First-principles data

Within LDA, iron(IV) fluoride (space group Cmmm) (uniaxial strain ∥ [100]: +0.75%) (remark: not the ground state) is found to have a maximum site-projected spin moment of 3.085 μ_B.
rock salt chromium(III) nitride was studied in HSE06, where its maximum site-projected spin moment equals 2.535 μ_B. When CrN (Fm-3m) is measured, the ordered moment is 2.4 μB (for Cr, in the orthorhombic phase below the Néel point, by neutron diffraction).
Mg2NiO3 (space group Immm) (uniaxial strain ∥ [100]: -1.5%) was studied in LDA, where its maximum site-projected spin moment equals 1.378 μ_B, its strain energy equals 1.958 meV atom⁻¹ and its longitudinal stress in uniaxial tension (+) or compression (−) equals -4.717 GPa.
Within r²SCAN0, ZrMn2O6 (space group P-31m) (at 2.5 GPa) (remark: not the ground state) is found to have a maximum site-projected spin moment of 2.925 μ_B.
IrWO4 (space group I41md) was studied in optB86b-vdW (remark: doubtful: a missing or small moment may come from starting with too little spin, or none), where its maximum site-projected spin moment equals 0.000 μ_B.
Within MS0, SrMn2As2 (space group P-3m1) (fixed SrMn2P2 cell) is found to have a maximum site-projected spin moment of 3.071 μ_B. Experimentally, unstrained SrMn2As2 (trigonal CaAl2Si2-type, P-3m1) has an ordered moment of 3.6 μB (for Mn, neutron diffraction).
Mn2SnS4 (space group Cmmm) (+0.75% shear, axes [010] and [100]) was studied in rev-vdW-DF2+SOC, where its maximum site-projected spin moment equals 4.161 μ_B and its max. abs. orbital moment on a single atom equals 0.007 μ_B.
Cs2MnCl4Br2 (space group I4/mmm) was studied in RS-DDH, where its maximum site-projected spin moment equals 3.361 μ_B.
Co3N (space group P6322) was studied in HSE12s, where its maximum site-projected spin moment equals 2.084 μ_B.
Ca5VO6 (space group C2/m) (uniaxial strain ∥ [010]: +2%) was studied in r²SCAN+D3(BJ) (remark: not the ground state), where its maximum site-projected spin moment equals 2.416 μ_B.
Within PBE0, Li3GdAs2 (space group P-3m1) is found to have a maximum site-projected spin moment of 6.888 μ_B.
SrCoO2 (space group P3121) was studied in HSE06, where its maximum site-projected spin moment equals 2.549 μ_B.
Within PBEsol+SOC, Rb2CrF5 (space group P4/mmm) is found to have a maximum site-projected spin moment of 2.764 μ_B and a max. abs. orbital moment on a single atom of 0.031 μ_B.
Ba3CoO6 (space group C2/m) was studied in PBEsol (remark: doubtful: two programs disagree under PBEsol), where its maximum site-projected spin moment equals 1.566 μ_B.
La2Mn2O3Te2 (space group I4/mmm) (-1.6% biaxial strain in the (100) plane) was studied in r2SCAN (remark: doubtful: the result may have an error that comes from the set-up or the analysis), where its maximum site-projected spin moment equals 4.123 μ_B.
Cu2CoSnSe4 (space group I-42m) was studied in HSE06, where its maximum site-projected spin moment equals 2.410 μ_B.
Within r2SCAN, NaLi2MoF6 (space group R-3) (uniaxial strain ∥ [0001]: -3%) is found to have a maximum site-projected spin moment of 1.985 μ_B, a strain energy of 2.513 meV atom⁻¹ and a longitudinal stress in uniaxial tension (+) or compression (−) of -2.115 GPa.
AuCrS2 (space group R-3m) was studied in PBEsol+U, where its maximum site-projected spin moment equals 2.937 μ_B.
Within r²SCAN0, ilmenite-type nickel titanium trioxide (uniaxial strain ∥ [1-100]: +4.5%) (remark: not the ground state) is found to have a maximum site-projected spin moment of 1.770 μ_B. In experiments on unstrained NiTiO3 (R-3), the ordered moment is 2.3 μB (for Ni, neutron diffraction).
Within HSE06+D3(BJ), PtNO2F6 (space group Cmmm) (at 1.5 GPa) is found to have a maximum site-projected spin moment of 0.495 μ_B.
AgNi2AlO4 (space group I-42m) (+1.2% (110) biaxial strain) was studied in PBEsol, where its maximum site-projected spin moment equals 1.488 μ_B, its strain energy equals 1.775 meV atom⁻¹ and its average in-plane normal stress (+ tensile, − compressive) equals 1.986 GPa.
CrAlCl6 (space group R-3) was studied in mBJ, where its maximum site-projected spin moment equals 2.729 μ_B.
Sr2Mn2OTe2F2 (space group I4/mmm) (on the lattice of Sr2Mn2OSe2F2) was studied in r2SCAN, where its maximum site-projected spin moment equals 4.044 μ_B.
Sr2CoAuP2 (space group P-6m2) was studied in HISS (remark: doubtful), where its maximum site-projected spin moment equals 1.990 μ_B.